{"formula": "orthorhombic NbWS4", "sg": "Pmma, No. 51", "xc": "optB88-vdW", "cell volume per atom [Å³/atom]": 19}
{"formula": "CoNiAl2", "sg": "P21", "xc": "PET-OMat-S (machine-learned potential)", "cell volume per atom [Å³/atom]": 12}
{"formula": "A15 V3As", "xc": "GGA-PBEsol", "cell volume per atom [Å³/atom]": 13}
{"formula": "Ga2TeSSe", "sg": "Cc", "xc": "GGA-PBEsol", "cell volume per atom [Å³/atom]": 25}
{"formula": "Pb2SeS", "sg": "P4/mmm", "xc": "MACE-MPA-0 (machine-learned potential)", "cell volume per atom [Å³/atom]": 29}
{"formula": "tetragonal MgSc2Ga2", "sg": "P4/mbm, No. 127", "observed": "volume 20.07 Å³/atom (293 K, diffraction)", "xc": "r2SCAN meta-GGA", "cell volume per atom [Å³/atom]": 20}
{"formula": "orthorhombic HfTiGe2Si2", "sg": "F222, No. 22", "xc": "PET-OMat-S (machine-learned potential)", "cell volume per atom [Å³/atom]": 16}
{"formula": "hexagonal K3B2Ta3O12", "sg": "P-62m, No. 189", "observed": "volume 13.02 Å³/atom (diffraction)", "xc": "GGA-PBEsol", "cell volume per atom [Å³/atom]": 13}
{"formula": "orthorhombic In2Ga2P3As", "sg": "Amm2, No. 38", "xc": "GGA-PBEsol", "cell volume per atom [Å³/atom]": 23}
{"formula": "orthorhombic Fe5Ni", "sg": "Cmmm, No. 65", "xc": "GGA-PBEsol", "cell volume per atom [Å³/atom]": 11}
{"formula": "tetragonal NaInTe2", "sg": "I4/mcm, No. 140", "observed": "volume 31.53 Å³/atom (diffraction)", "xc": "GGA-PBEsol", "cell volume per atom [Å³/atom]": 30}
{"formula": "rhombohedral Pt4Bi5P3", "sg": "R3, No. 146", "xc": "GGA-PBE", "cell volume per atom [Å³/atom]": 22}
{"formula": "brookite (titanium dioxide)", "observed": "volume 10.72 Å³/atom (diffraction)", "xc": "CHGNet 0.3.0 (machine-learned potential)", "cell volume per atom [Å³/atom]": 11}
{"formula": "orthorhombic tin disulfide", "sg": "Fdd2, No. 43", "xc": "revPBE", "cell volume per atom [Å³/atom]": 33}
{"formula": "hexagonal TiMoN2", "sg": "P-6m2, No. 187", "xc": "GGA-PBE", "cell volume per atom [Å³/atom]": 10}
{"formula": "orthorhombic LiCuS2", "sg": "Pnnm, No. 58", "xc": "MACE-MPA-0 (machine-learned potential)", "cell volume per atom [Å³/atom]": 17}